Calculated properties

Mg$_5$ZnO$_6$ [C2/m, no. 12]
functional: G₀W₀@r²SCAN
quasi-particle gap from single-shot GW: 6.78 eV

CaBi2Ta2O9 [Cmc21], against: CdTe
functional: G₀W₀@r²SCAN
quasi-particle gap from single-shot GW: 4.68 eV

SiSe2 [I-42d]
functional: G₀W₀@r²SCAN
quasi-particle gap from single-shot GW: 3.90 eV
experiment: SiSe2 (phase not stated): band gap 2.4 eV

Sr$_6$CaSn(BO$_3$)$_6$ [R$\bar{3}$, no. 148]
functional: G₀W₀@r²SCAN
quasi-particle gap from single-shot GW: 7.07 eV

NaGeSbO$_5$ [C2/c, no. 15]
functional: G₀W₀@r²SCAN
quasi-particle gap from single-shot GW: 5.16 eV

BiCd$_4$O(BO$_3$)$_3$ [Cm, no. 8], atoms: as cut
functional: G₀W₀@r²SCAN
quasi-particle gap from single-shot GW: 4.04 eV

spinel MgGa2O4 [Fd-3m]
functional: G₀W₀@r²SCAN
quasi-particle gap from single-shot GW: 6.04 eV

ScSbS3 [Pnma]
functional: G₀W₀@r²SCAN
quasi-particle gap from single-shot GW: 2.32 eV

CsBiCdTe3 [Cmcm]
functional: G₀W₀@r²SCAN
quasi-particle gap from single-shot GW: 1.52 eV

Sr$_3$Ga$_2$O$_6$ [I4/mmm, no. 139]
functional: G₀W₀@r²SCAN
quasi-particle gap from single-shot GW: 3.41 eV

diopside (CaMgSi2O6) [C2/c]
functional: G₀W₀@r²SCAN
quasi-particle gap from single-shot GW: 8.54 eV

ZnGaAsS [R3m, no. 160]
functional: G₀W₀@r²SCAN
quasi-particle gap from single-shot GW: 2.23 eV

Mg$_2$ZnTe$_3$ [Cc, no. 9]
functional: G₀W₀@r²SCAN
quasi-particle gap from single-shot GW: 3.47 eV

Ba$_8$Ti$_3$Nb$_4$O$_{24}$ [P$\bar{3}$m1, no. 164]
functional: G₀W₀@r²SCAN
quasi-particle gap from single-shot GW: 3.67 eV

Ba3CaNb2O9 [P-3m1]
functional: G₀W₀@r²SCAN
quasi-particle gap from single-shot GW: 4.75 eV

lithium hexafluorotantalate [R$\bar{3}$, no. 148]
functional: G₀W₀@r²SCAN
quasi-particle gap from single-shot GW: 11.14 eV

Bi$_2$AsS$_2$ [C2/m, no. 12]
functional: G₀W₀@r²SCAN
quasi-particle gap from single-shot GW: 0.69 eV

BiMg$_2$O$_2$(AsO$_4$) [Cmcm, no. 63]
functional: G₀W₀@r²SCAN
quasi-particle gap from single-shot GW: 5.83 eV

Sr2MoO5 [Pnma]
functional: G₀W₀@r²SCAN
quasi-particle gap from single-shot GW: 4.02 eV

phenakite-type Be$_2$GeO$_4$
functional: G₀W₀@r²SCAN
quasi-particle gap from single-shot GW: 7.58 eV

strontium metaniobate [Pm$\bar{3}$, no. 200]
functional: G₀W₀@r²SCAN
quasi-particle gap from single-shot GW: 2.98 eV
experiment: SrNb2O6 (P21/c): band gap 4.18 eV (powder, UV-vis diffuse reflectance absorption edge)

ordered Mg$_{0.5}$Cd$_{0.5}$Te [P$\bar{4}$m2, no. 115]
functional: G₀W₀@r²SCAN
quasi-particle gap from single-shot GW: 2.79 eV

Sr$_4$Bi$_6$O$_{19}$ [I23, no. 197]
functional: G₀W₀@r²SCAN
quasi-particle gap from single-shot GW: 2.05 eV

tin monoxide [Cmce, no. 64]
functional: G₀W₀@r²SCAN
quasi-particle gap from single-shot GW: 2.38 eV
experiment: SnO (P4/nmm): band gap 0.7 eV (indirect, optical absorption)

Ba(BF4)F [Pmn21], atoms: as cut
functional: G₀W₀@r²SCAN
quasi-particle gap from single-shot GW: 12.36 eV

BiGaO3 [Pcca]
functional: G₀W₀@r²SCAN
quasi-particle gap from single-shot GW: 3.51 eV

YSc$_3$O$_6$ [Ia$\bar{3}$, no. 206]
functional: G₀W₀@r²SCAN
quasi-particle gap from single-shot GW: 6.26 eV

KTlCO$_3$ [P$\bar{3}$m1, no. 164]
functional: G₀W₀@r²SCAN
quasi-particle gap from single-shot GW: 4.14 eV

wurtzite CdSe [P63mc]
functional: G₀W₀@r²SCAN
quasi-particle gap from single-shot GW: 1.78 eV
experiment: band gap 1.7 eV (bulk)

zirconium tungstate [P$\bar{3}$m1, no. 164]
functional: G₀W₀@r²SCAN
quasi-particle gap from single-shot GW: 5.77 eV
experiment: ZrW2O8 (P213): band gap 4.0 eV (powder)

beta-gallium oxide [C2/m, no. 12]
functional: G₀W₀@r²SCAN
quasi-particle gap from single-shot GW: 4.93 eV
experiment: band gap 4.56 eV (monoclinic beta, ceramic, UV-vis absorption)

LiVMoO$_6$ [Cm, no. 8]
functional: G₀W₀@r²SCAN
quasi-particle gap from single-shot GW: 4.60 eV